With r²SCAN+rVV10, we obtain for Nb2NiSe4S2 in C2/m, No. 12 a volume-normalized absorption cross section of a small nanosphere in water (400–700 nm) of 10 μm²/μm³ and a volume-normalized absorption cross section of a small nanosphere in water (700–1350 nm) of 4.6 μm²/μm³.
With r2SCAN, we obtain for the Ti-Pd-Sn compound Ti2PdSn in P4/mmm, No. 123 an interband contribution to ε2 at 3 eV of 11 and an interband contribution to ε2 at 5 eV of 9.7.
Calculations on MnAuZn2 in Fm-3m with r2SCAN yield an ε′(633 nm) of -8.4 and an absorptive part ε2 of the complex permittivity for 633 nm light of 9.1.
Calculations on BaAcO2Br in I4mm, No. 107 with r²SCAN+rVV10 yield an effective mass of electrons of 0.48 m_e.
With r2SCAN, we obtain for the barium uranium nitride Ba2UN3 in Cmme, No. 67 a size of the spin moment per uranium atom with spin-orbit interaction included of 0.29 Bohr magnetons.
With r2SCAN, we obtain for the rubidium mercury fluoride RbHg3F9 in P6/mmm, No. 191 a plasma energy ħω_p of 2.85 eV, a root-mean-square Fermi velocity of 4.43 ×10⁵ m/s, a ρλ of 27.4 ×10⁻¹⁶ Ω m², a min. plasma freq. of 2.44 eV, a highest plasma frequency ωp in any direction of 3.53 eV and an electrical resistivity times electron mean free path (ρ·λ) for transport along the best axis of 19.1 ×10⁻¹⁶ Ω m².
With r²SCAN+rVV10, we obtain for RbAg2IBr2 in P21/m an elastic constant C46 of -0.3 GPa.
With r2SCAN, we obtain for perovskite LaErO3 a heat of formation of -3.8 eV atom⁻¹.
Calculations on C17H17NO5 in P-1, No. 2 with r²SCAN+rVV10 yield a main component Vzz of the EFG tensor at N of -4.51 ×10²¹ V/m², an EFG asymmetry (N) of 0.11, an absolute value of the nuclear quadrupole coupling constant of nitrogen of 2.23 MHz and a frequency of the uppermost N NQR line of 1.73 MHz.
With r2SCAN, we obtain for Mg4Zn3Sn in P4/mmm a volume-normalized absorption cross section of a small nanosphere in water (400–700 nm) of 8.1 μm²/μm³ and a volume-normalized absorption cross section of a small nanosphere in water (700–1350 nm) of 1.9 μm²/μm³.
With r2SCAN, we obtain for Ba2Cu3AlGe4 in P-4m2 a plasma energy ħω_p of 4.15 eV, a root-mean-square Fermi velocity of 5.91 ×10⁵ m/s, a ρλ of 18.5 ×10⁻¹⁶ Ω m², a min. plasma freq. of 2.25 eV, a highest plasma frequency ωp in any direction of 4.83 eV and an electrical resistivity times electron mean free path (ρ·λ) for transport along the best axis of 14.1 ×10⁻¹⁶ Ω m².
With r²SCAN+rVV10, we obtain for C10H6Br2O2S3 in P-1 a cell volume per atom of 13 Å^3/atom. As measured, it has a volume of 13.64 Å³/atom (100 K, diffraction).
Calculations on CsAuBr2Cl in I4/mmm, No. 139 with r²SCAN+rVV10 yield a cell volume per atom of 32 Å^3/atom.
With r²SCAN+rVV10, we obtain for the rubidium dysprosium sulfide RbDyS2 in R-3m, No. 166 an absolute value of the nuclear quadrupole coupling constant of sulfur of 0.172 MHz and a frequency of the uppermost S NQR line of 0.086 MHz.
Calculations on the potassium lithium thallium antimonide K2LiTlSb2 in Ibam, No. 72 with r²SCAN+rVV10 yield a DOS at EF with SOC of 0.11 per eV per atom.
Calculations on the Cr-Al compound Cr2Al in I4/mmm, No. 139 with r2SCAN (remark: With all its spins parallel, the crystal lies 279 meV per spin above this order in r2SCAN, which is far less than in the model. So its spins don't follow the model, and none of these values can be relied on; may be wrong, to judge by measurements) yield a ⟨μ_spin(Cr)⟩ including induced moments of 2.43 Bohr magnetons.
With r2SCAN, we obtain for NiP2 in Pnnm a mean Bader charge on nickel atoms of 0.17 e and a mean Bader charge on phosphorus atoms of -0.09 e.
Calculations on the lithium silver copper chloride LiAgCuCl4 in Imma, No. 74 with r2SCAN yield a calculated electronic band gap of 0.4 eV.
Calculations on the Sc-W-Cr compound ScWCr in Imma, No. 74 with r2SCAN yield a size of the spin moment per chromium atom with spin-orbit interaction included of 2.49 Bohr magnetons.
With r2SCAN, we obtain for Y5Al4 in P21/c (remark: metallic, and in good metals electrons carry most of the heat) a bulk/shear modulus ratio of 2.11, a longitudinal sound velocity of 5.00 km/s, a speed of sound (transverse waves) of 2.69 km/s, a Debye velocity of 3.01 km/s, a Debye temperature (ΘD) of 300 K and a minimum lattice thermal conductivity of 0.65 W/(m K).
With r2SCAN, we obtain for L12-ordered Mn3Ir a mean Bader atomic volume of manganese of 11.5 Å^3 and a mean Bader atomic volume of iridium of 21.0 Å^3.
Calculations on the calcium carbide Ca2C3 in Fdd2, No. 43 with r2SCAN yield an energy above the hull (EAH) of 143 meV/atom, a cohesion energy of 5.54 eV atom⁻¹ and a density of 2.40 g/cm^3.
With r²SCAN+U shifted to the HSE06 gap, we obtain for NaUO2Br2 in Amm2, No. 38 a refractive index na at 589 nm of 1.86, a b-axis refractive index at 589 nm of 1.86 and a refractive index n in the crystallographic c direction at λ = 589 nm of 1.85.
Calculations on the Zr-Ru-Bi compound Zr6RuBi2 in P-62m, No. 189 with r2SCAN yield a color coordinate L* of 77, a CIE a* of 1, a CIE 1976 b* coordinate of 5 and a C* value in CIELAB color space of 5.